First-principles data

Q: What does r²SCAN+U give for Cu2WReO6 (R-3)?
A: The formation enthalpy is -1.4 eV per atom.

Task: estimate the r²SCAN+rVV10 result for Sn3Te2S10 (C2/m) (remark: with spin-orbit coupling).
Answer: decomposition energy (negative if stable) 51 meV/atom

Task: estimate the r²SCAN+rVV10 result for GeSe3S (Pmmn).
Answer: total magnetic moment per atom 0.0 μB per atom

Q: What does r²SCAN give for Ca3RuInP4 (C2/m)?
A: The formation enthalpy is -1.0 eV per atom.

Task: estimate the r²SCAN result for GaHfN (Cmcm).
Answer: total magnetic moment per atom 0.0 μB per atom

Q: What does r²SCAN give for Be2GeON2 (P21)?
A: The calculated E_g is 4.1 eV.

Q: What does r²SCAN give for Pd2HfO5 (Imm2)?
A: The volumetric mass density is 7.65 g/cm3, the decomposition energy (negative if stable) is 173 meV/atom and the cohesive energy E_c is 5.17 eV per atom.

Q: What does r²SCAN give for ordered Sn0.25Ge0.25Si0.5 (P2/m)?
A: The formation enthalpy is 0.1 eV per atom.

Task: estimate the r²SCAN result for a (210)-oriented surface of NbNiSi (Pnma) (treated as non-magnetic).
Answer: surface energy γ 2.4 J/m^2

Task: estimate the r²SCAN result for CaZrO (P3m1).
Answer: formation enthalpy -2.1 eV per atom

Task: estimate the PBEsol result for Ca2LuBe2Si3 (Cmcm).
Answer: bulk modulus B_0 68 GPa

Q: What does r²SCAN+U+rVV10 give for Fe3O4(OH)·2H2O (Cc)?
A: The mean atomic volume is 8 Å^3/atom.

Task: estimate the r²SCAN result for ScMo2N3 (Fdd2).
Answer: volumetric mass density 7.40 g/cm3, decomposition energy (negative if stable) 11 meV/atom and cohesive energy E_c 6.02 eV per atom

Q: What does DD-r²SCANH with spin-orbit coupling give for Ca2SnS4 (Pbam)?
A: The DD-r2SCANH minimum direct gap minus fundamental gap is 0.09 eV.

Q: What does PBEsol give for a (321)-oriented surface of Sc5Hf3Ni8 (Pm-3m) (treated as non-magnetic)?
A: The surface energy γ is 1.7 J/m^2.

Q: What does r²SCAN give for the (010) surface of K2TiAs2 (Ibam)?
A: The ionization potential is 2.6 eV.

Q: What does r²SCAN give for a (110)-oriented surface of Ba2AgScO4 (P4/mmm)?
A: The surface energy γ is 0.8 J/m^2.

Task: estimate the r²SCAN result for MgNb2Si (P-1).
Answer: total magnetic moment per atom 0.0 μB per atom

Task: estimate the HSE06 result for Cu10W8O29 (C2/m).
Answer: calculated direct gap E_g^dir 1.05 eV and bandgap calculated with spin–orbit coupling (SOC) 0.87 eV

Q: What does r²SCAN, by a search for non-collinear orders give for Mn2CoRu5 (Pmm2)?
A: The net magnetic moment (non-collinear calculation) is 0.81 μB per formula unit.

Task: estimate the HSE06 result for In3WO6 (P-1) (remark: the magnetic order is undecided).
Answer: maximum on-site magnetic moment 0.87 Bohr magnetons, magnetization 0.00 T and energy of the lowest non-ferromagnetic order relative to the ferromagnetic state -73 meV per magnetic atom

Task: estimate the r²SCAN result for NiPt (I41/amd).
Answer: total magnetic moment per atom 0.6 μB per atom
Experiment gives Ni0.5Pt0.5 (alloy, Fm-3m) a saturation moment per atom of 0.22 μB (average moment per atom).

Q: What does r²SCAN give for K3BaNb2Mo2O12 (Fdd2)?
A: The total magnetic moment per atom is 0.0 μB per atom.

Task: estimate the r²SCAN result for a (10-13)-oriented surface of TiCr3Al2 (P-3m1).
Answer: surface energy γ 2.0 J/m^2